Crystal  Space group  System  experimental value  Functional  Remark  Result
Ga5N4As  I-4m2  -  -  PET-OMAD-S (machine-learned potential)  -  lowest ω$_{opt}$(Γ) (< 0 if imaginary) 75.31 cm-1
BaCo$_{2}$F$_{6}$  P$\bar{3}$1m, #162  -  -  HSE  -  calculated band-gap energy 5.07 eV
CaAg2SnTe4  I-42m  -  -  r²SCAN  -  calculated direct band gap 0.947 eV
Cr$_{2}$MnO$_{6}$Sn  R3, #146  -  -  r²SCAN  -  volume 10.7 A^3/atom
Cd$_{2}$S$_{3}$TeZn$_{2}$  R3m, #160  ε$_{biax}$ = -3% in the (0001) plane  -  r²SCAN  -  lattice constant a 3.953 Å; cell length c 41.72 Å; calculated density 5.112 g/cc; mean NN distance 2.427 Å; shortest center-to-vertex distance in the S coordination polyhedron 2.317 Å; longest S–neighbour distance in the first coordination sphere 2.504 Å
AlAuHf  F$\bar{4}$3m, #216  -  -  MS2  -  volume 20.1 A^3/atom
WP2  Cmc21  +2% biaxial strain in the (100) plane, other dimensions held  unstrained WP2 (Cmc21): band gap = 0 eV (a metal, no gap)  r²SCAN  -  calculated band-gap energy 0.00 eV
GaH$_{4}$InK$_{2}$  Amm2, #38  -  -  r²SCAN  -  lowest ω$_{opt}$(Γ) (< 0 if imaginary) 74.41 cm-1
Ca$_{3}$N$_{2}$  C2/m, #12  -  -  PET-MAD-S 1.6 (machine-learned potential)  -  lowest ω$_{opt}$(Γ) (< 0 if imaginary) 81.30 cm-1
Co$_{6}$GeSi$_{2}$Zn$_{3}$  Cmmm, #65  ε$_{biax}$ = -1% in the (001) plane  -  HSE12  -  calculated band-gap energy 0.00 eV
Zr2OS  P63/mmc  -  -  MACE-MPA-0 (machine-learned potential)  without LO-TO splitting  highest Γ-point phonon frequency 340 cm-1
GaLa$_{2}$Te  P4/mmm, #123  -  -  HISS  -  volume 32.8 A^3/atom
FeNiPt$_{2}$  P4/mmm, #123  -  -  LAK  -  net spin moment 1.32 μ_B/atom
GaAsSiSe  P3m1  -  -  SevenNet-l3i5+D3(BJ) (machine-learned potential)  -  formation enthalpy -0.28 eV/atom
CsBrCl2  R-3m  -  -  LDA  -  direction-averaged hole mass m$_{h}$ (harmonic mean) 1.565 m_e; Hill shear modulus 9.42 GPa; E$_{Hill}$ 24.36 GPa; stiffness matrix element C11 34.84 GPa; stiffness matrix element C12 14.48 GPa
Ru3Al5  P4mm  -  -  r²SCAN+SOC  -  D(E) averaged from about 0.2 eV below to about 0.2 eV above E$_{F}$ 0.562 states/eV per atom
In2Ga2NSb3  P3m1  +3.6% shear strain between [11-20] and [0001]  -  PBEsol+D3(BJ)  -  calculated band-gap energy 0.00 eV
Ag$_{8}$Pt  I4/mmm, #139  -  -  GGA-PBEsol  -  volume 16.4 A^3/atom
β-Ga$_{2}$O$_{3}$  -  -  volume = 10.44 Å³/atom (273 K, diffraction)  PET-OMat-S (machine-learned potential)  -  volume 11.0 A^3/atom
Nb$_{2}$V  I4/mmm, #139  -  -  r²SCAN  -  D(E) averaged from about 0.2 eV below to about 0.2 eV above E$_{F}$ 1.549 states/eV per atom; mean Fermi velocity ⟨v$_{F}$⟩ 3.991 10⁵ m/s
Hf2RhAu3  P4mm  -  -  GGA-PBEsol  -  calculated band-gap energy 0.00 eV
Ag$_{2}$MgSe$_{4}$Ti  I$\bar{4}$, #82  -  -  GGA-PBEsol  -  stiffness matrix element C13 50.49 GPa; stiffness matrix element C33 63.08 GPa; stiffness matrix element C44 11.20 GPa; ν$_{VRH}$ 0.417; polycrystalline longitudinal elastic wave velocity v$_{l}$ 3.712 km s⁻¹; aggregate shear-wave velocity V$_{S}$ 1.402 km s⁻¹
MoPdZr$_{2}$  P4/mmm, #123  -  -  BEEF-vdW  -  elastic Debye temperature θ$_{D}$ 300.9 K
Ga$_{5}$In$_{3}$S$_{3}$Se$_{5}$  P3m1, #156  -  -  r²SCAN+D3(BJ)  -  volume 25.2 A^3/atom